DFT results

## Sn3Ir4FeLa2 (#115), using the La2FeIr4Ge3 cell parameters
DFT-PBEsol results
bulk modulus: 251 GPa

## lanthanum bromide (#148)
r²SCAN+D3(BJ) results
elastic constant C13: 2.74 GPa
elastic constant C33: 12.44 GPa
elastic constant C44: 3.00 GPa
Poisson's ratio (Hill average): 0.348

## Al4CoY (#63)
DFT-r2SCAN results
density of states within about 0.4 eV of the Fermi level: 0.357 states/eV per atom

## rhombohedral perovskite CuLaO3, under biaxial strain of +0.5% in the (0001) plane
DFT-r2SCAN results
volume: 12 Å³/atom
lab value: unstrained CuLaO3 (R-3c): volume 11.54 Å³/atom (diffraction)

## γ-titanium aluminide, [110]–[001] shear strain: +4.5%
HSE03 results
density of states within about 0.2 eV of the Fermi level: 0.614 states/eV per atom
mean Fermi velocity: 4.977 10⁵ m/s
energy relative to the unstrained cell: 12.91 meV/atom
shear stress: 5.688 GPa

## BeNa2GeSb2 (#156)
DFT-r2SCAN results
density: 3.978 g/cm³
mean distance to the nearest neighbour: 2.788 Å
lattice constant a: 4.106 Å
lattice constant c: 10.61 Å
mean distance from the Sb site to its 3 nearest neighbours: 2.547 Å

## BiSbSeTe2 (C2)
DFT-PBEsol results
lattice constant a: 10.87 Å
lattice constant b: 7.808 Å
lattice constant c: 7.472 Å
density: 7.241 g/cm³
mean distance to the nearest neighbour: 2.826 Å
β of the conventional cell: 105.8 °

## ordered Cd0.375Hg0.25Zn0.375S (#156), uniaxial strain ∥ [0001]: -0.5%
DFT-PBEsol results
volume: 23 Å³/atom

## Gd3S2F4 (#139), uniaxial strain ∥ [001]: -1.5%
DFT-PBEsol results
spin polarisation near the Fermi level: -97.80 %
largest spin moment on one atom: 6.752 μB
energy relative to the unstrained cell: 1.294 meV/atom
uniaxial stress, positive in tension: -1.752 GPa

## GaCuMgTe3 (#8)
DFT-r2SCAN results
theoretical smallest direct gap: 0.675 eV

## AlCu2Rh2Ti3 (#25), under biaxial strain of +0.8% in the (001) plane
DFT-r2SCAN results
density of states within about 0.2 eV of the Fermi level: 0.840 states/eV per atom
energy relative to the unstrained cell: 0.244 meV/atom
mean in-plane stress, positive in tension: 0.656 GPa

## Al3N2As (I-4m2), +1.5% biaxial strain in the (001) plane
TM results
density of states within about 0.2 eV of the Fermi level: 0.045 states/eV per atom
energy relative to the unstrained cell: 1.496 meV/atom
mean in-plane stress, positive in tension: 1.463 GPa